LDA predicts that NaLiNb2Se6 in R32 (remark: doubtful) has an electronic density of states near the Fermi level (within about 0.2 eV) of 0.208 states/eV per atom. GGA-PBEsol gives ZrTi$_3$Si$_4$ in Pm (-3.6% [100] uniaxial strain) an electronic density of states near the Fermi level (within about 0.2 eV) of 0.281 states/eV per atom, an energy difference ΔE with respect to the unstrained lattice of 17.91 meV atom⁻¹ and an applied uniaxial stress (σ > 0 for tension) of -10.43 GPa. GGA-PBEsol predicts that AgCuS in Cmcm (remark: doubtful: it relaxed to a cell whose proportions differ from the given one's by over 8%) has a lowest Γ-point phonon frequency excluding acoustic modes (imaginary reported as negative) of 22.23 cm-1. GGA-PBEsol gives TiS2 in I-42d (at 0.5 GPa) a unit-cell parameter a of 5.313 Å, a c-axis lattice parameter of 9.957 Å, a density of 2.646 g/cm^3, an average nearest-neighbor distance of 2.257 Å, a shortest center-to-vertex distance in the Ti coordination polyhedron of 2.257 Å and a distance from Ti to its farthest first-shell neighbor of 2.257 Å. As measured, TiS2 (P-3m1) at ambient pressure has a density of 3.22 g/cm³ (approximate). MACE-MPA-0 (machine-learned potential) predicts that CaCdZn$_6$S$_8$ in P-42m has a volume per atom of 22.2 Å3/atom. MACE-MPA-0 (machine-learned potential) predicts that MnGaSe$_2$Cl in P2/m (remark: not the ground state) has a volume per atom of 23.6 Å3/atom. r²SCAN predicts that ScTaO4 in P-4m2 has a volume per atom of 10.5 Å3/atom. rev-vdW-DF2 predicts that WMo$_3$O$_{12}$ in Pm ((001) plane strained biaxially by -1%) has a hole eff. mass (directional harmonic avg.) of 1.756 m0, an energy difference ΔE with respect to the unstrained lattice of 2.257 meV atom⁻¹ and a direction-averaged in-plane stress σ$_{ip}$ (positive for tension) of -2.786 GPa. GGA-PBE gives PdTe2 in P-3m1 an electronic density of states near the Fermi level (within about 0.2 eV) of 0.491 states/eV per atom, a Fermi-surface average of v$_F$ of 6.348 10⁵ m/s, a direction-averaged Drude plasma frequency of 5.345 eV, an in-plane Drude plasma frequency of 5.522 eV, a Drude plasma energy ħω_p along the c axis of 4.973 eV and a directionally averaged resistivity–mean free path product of 13.81 10⁻¹⁶ Ω m². Experimentally, it has a plasma energy of 4.5 eV (roughly, in the basal plane, at a low temperature, from the optical conductivity's spectral weight, on a single crystal) and a plasma energy of 4.5 eV (in the basal plane, 10 K, infrared reflectivity). LDA gives Ti2AgCu3Al2 in Pm (-4.5% biaxial strain in the (010) plane, other dimensions held) a magnetic moment of 0.00 Bohr magnetons per atom. LDA gives w-BN in P6$_3$mc ((0001) plane strained biaxially by +1%) a lowest Γ-point phonon frequency excluding acoustic modes (imaginary reported as negative) of 474.8 cm-1 and a one-third of the trace of the high-frequency dielectric tensor of 4.590. In experiments on unstrained BN (cubic), the electronic permittivity is 4.5 (polycrystal, 298 K, hot-pressed compact of crystallites, infrared reflectivity oscillator analysis). GGA-PBE gives CdMn2ZnTe4 in Cm (+2% biaxial strain in the (001) plane, other dimensions held) a magnetic moment of 1.25 Bohr magnetons per atom. PET-OMat-S (machine-learned potential) gives BaSrHfSnO6 in F-43m (+1.5% uniaxial strain along [110]) a volume per atom of 14.5 Å3/atom. HSE06@PBE predicts that ferroelectric LiTaO3 in R3c (+2.4% biaxial strain in the (11-20) plane, other dimensions held) has a calculated energy band gap of 5.54 eV. Measurements on unstrained LiTaO3 (R3c) find a band gap of 4.7 eV. GGA-PBEsol gives InGa3P3As in Cm (-3% biaxial strain in the (001) plane) an effective mass of electrons of 0.13 m0. GGA-PBEsol predicts that MnFe$_2$Ni$_9$ in P4/mmm has a magnetic moment of 1.24 Bohr magnetons per atom. PBE+D3(BJ) predicts that Zn$_3$InGaO$_6$ in R3m (-3% [0001] uniaxial strain) has a hole eff. mass (directional harmonic avg.) of 0.955 m0. GGA-PBE predicts that Ca$_2$MgH$_4$As$_2$O$_{10}$ in P-1 has a calculated minimum direct energy gap of 4.188 eV. PET-OMAD-S (machine-learned potential) gives ZrTiSi$_2$ in Pmn2$_1$ ((001) plane strained biaxially by -1.5%) a volume per atom of 15.6 Å3/atom. revPBE predicts that cubic perovskite BaRuO3 in Pm-3m (+1% uniaxial strain along [111]) (remark: doubtful) has a magnetic moment of 0.34 Bohr magnetons per atom. Measurements on unstrained BaRuO3 (3C cubic perovskite, Pm-3m) find a saturation moment per atom of 0.16 μB. rev-vdW-DF2 gives Ta$_2$Si$_4$C$_3$Ge$_3$ in P3m1 a calculated energy band gap of 0.00 eV. GGA-PBEsol predicts that B2 MgAg has an E$_{form}$ of -0.25 eV/atom. In experiments on it, the formation enthalpy is -36.9 kJ/mol, or -0.1912 eV/atom (273 K, tin solution calorimetry). PET-MAD-S 1.6+D3(BJ) (machine-learned potential) predicts that Sr$_2$TiSnO$_6$ in Fm-3m ((110) plane strained biaxially by +0.5%) has a volume per atom of 12.6 Å3/atom. GGA-PBEsol gives MnFePtNi in P4mm ((110) plane strained biaxially by -1.6%) an out-of-plane strain normal to (110) of 1.776 %. PBE+D3(BJ) predicts that skippenite (Bi2Se2Te) in R-3m (+0.8% uniaxial strain along [11-20]) has a volume per atom of 29.9 Å3/atom. In the lab, unstrained Bi2Se2Te (R-3m) shows a volume of 29.43 Å³/atom (diffraction). r²SCAN gives Cu2InAlO4 in P-3m1 a volume per atom of 11.8 Å3/atom. MACE-MPA-0 (machine-learned potential) predicts that AsNbO$_4$ in Pna2$_1$ (+2.4% [001] uniaxial strain) has a volume per atom of 14.6 Å3/atom. GGA-PBEsol predicts that Mo3Sb2 in R-3m has an electronic density of states near the Fermi level (within about 0.2 eV) of 0.734 states/eV per atom. r²SCAN predicts that Ta$_2$NbSi$_6$ in C222 ((001) plane strained biaxially by +3%) has a unit-cell parameter a of 4.929 Å, a b of 8.539 Å, a c-axis lattice parameter of 6.501 Å, a density of 7.566 g/cm^3, an average nearest-neighbor distance of 2.570 Å and a shortest center-to-vertex distance in the Ta coordination polyhedron of 2.613 Å. SevenNet-0 (machine-learned potential) gives Cd3SSe2 in Cc an energy relative to the Imm2 ordering of -0.224 meV atom⁻¹. HSE06@PBE predicts that LiInO2 in I41/amd (+3% biaxial strain in the (001) plane) has a calculated minimum direct energy gap of 3.864 eV. r²SCAN predicts that TaNbCN in Pmm2 (+1% [010] uniaxial strain) has an electronic density of states near the Fermi level (within about 0.2 eV) of 0.528 states/eV per atom, a Fermi-surface average of v$_F$ of 3.737 10⁵ m/s, an energy difference ΔE with respect to the unstrained lattice of 1.685 meV atom⁻¹ and an applied uniaxial stress (σ > 0 for tension) of 4.829 GPa.